DFT results

1. Al4CO4 (Cmc21), +4.5% shear strain between [010] and [100]: DFT-PBEsol average electron effective mass 0.38 m_e
2. CuCo3Au3In3 (P3m1): DFT-PBEsol enthalpy of formation 0.09 eV per atom
3. Ga3BN2P2 (P3m1), at 12 GPa: DFT-r2SCAN density of electronic states g(E) within roughly 0.2 eV on either side of the Fermi level 0.091 states/eV per atom
4. Ba4SbTe2I (I4/mmm): DFT-HSE06 computed band gap Eg 1.22 eV
5. RbMg4Sb3 (P4/mmm), +1% uniaxial strain along [001]: DFT-PBEsol cell volume per atom 30.6 Å^3/atom
6. MnCo7 (Fm-3m), -1% biaxial strain in the (110) plane: DFT-PBEsol (remark: doubtful) net magnetization 1.57 μB per atom
7. LaLuCu2O4 (P-3m1): DFT-r2SCAN cell volume per atom 16.4 Å^3/atom
8. Ru8Ag (I4/mmm): DFT (LDA) density of electronic states g(E) within roughly 0.2 eV on either side of the Fermi level 0.896 states/eV per atom
9. NaLaIn2I6 (R3), -4.5% uniaxial strain along [0001]: DFT-PBEsol (remark: doubtful: two programs disagree under PBEsol) average electron effective mass 3.72 m_e
10. GeSi6C (R3m): MS-PBEl density of electronic states g(E) within roughly 0.2 eV on either side of the Fermi level 0.034 states/eV per atom
11. WCo7 (I4/mmm): PET-OMat-S (machine-learned potential) lowest ω_opt(Γ) (< 0 if imaginary) 130.9 cm⁻¹
12. GaSF (P3m1): rVV10 average electron effective mass 0.26 m_e
13. Na3CrBr6 (P-31c), on the lattice of Na3CrCl6: r2SCAN+rVV10 net magnetization 0.30 μB per atom
14. Ta7Ru (Im-3m): HSE12s Voigt-Reuss-Hill Poisson ratio ν_VRH 0.394, longitudinal wave speed cL in a polycrystal 4.169 km/s, transverse sound velocity vt of the polycrystalline aggregate 1.742 km/s, elastic-constant Debye temperature TD 226.7 K
15. GeSiO4 (Fdd2), +3% uniaxial strain along [001]: GLLB-SC hole effective mass (harmonic mean over directions) 2.789 m_e
16. SrCoNi3O8 (R-3m): CHGNet 0.3.0 (machine-learned potential) cell volume per atom 12.6 Å^3/atom
17. CsLiSe (Cmcm): DFT-HSE06 average electron effective mass 0.34 m_e
18. Hg5ZnSe5Te (P3): PET-OMat-S (machine-learned potential) lowest ω_opt(Γ) (< 0 if imaginary) 19.87 cm⁻¹
19. CdTa2Mo (P4/mmm), on the lattice of CdZr2Mo: DFT-PBEsol (remark: doubtful) avg. Fermi velocity vF 2.587 10⁵ m/s
20. CsRbWO4 (I-4): DFT-HSE06 computed minimum direct band gap 5.704 eV, G_Hill 2.79 GPa, isotropic Young's modulus in the Voigt–Reuss–Hill (VRH) scheme 7.88 GPa, c11 22.69 GPa, c12 14.47 GPa, c13 12.97 GPa
21. HfIrSn (Pnma): DFT-HSE06 computed band gap Eg 0.00 eV
22. Pt2S3 (R-3m), at 4.5 GPa: r2SCAN+D3(BJ) computed band gap Eg 0.00 eV
23. MgGeTl2In2O8 (Cm): mBJ computed band gap Eg 1.35 eV
24. Mg3Sc4Al (P4/mmm): rVV10 enthalpy of formation -0.15 eV per atom
25. MgCdSnPbS4 (I-4): LMBJ average electron effective mass 0.63 m_e
26. RbCrTe2 (C2/c): DFT-PBEsol (remark: doubtful: it relaxed to a cell whose proportions differ from the given one's by over 8%) computed band gap Eg 0.00 eV
27. Cd3MgS2Te2 (Pmm2): DFT-HSE06 computed minimum direct band gap 1.772 eV
28. FeCoSi (Pnma), at 2.5 GPa: DFT-r2SCAN density of electronic states g(E) within roughly 0.4 eV on either side of the Fermi level 0.633 states/eV per atom, degree of spin polarisation around EF -44.24 %, largest atomic spin magnetic moment 2.579 μ_B
29. SbAsSe (P4/nmm): WC density of electronic states g(E) within roughly 0.2 eV on either side of the Fermi level 0.344 states/eV per atom
30. NdVO3 (Pm-3m): SevenNet-l3i5 (machine-learned potential) cell volume per atom 12.1 Å^3/atom; vs experiment: volume = 11.77 Å³/atom (diffraction)
31. CoMn (P4/mmm), on the lattice of IrMn: PBEsol+DMFT largest persistent d-electron local moment in the paramagnet 3.303 μ_B, largest equal-time local magnetic moment of any d shell 3.526 μ_B
32. InGa2S3 (C2/m): r2SCAN+D3(BJ) computed minimum direct band gap 1.702 eV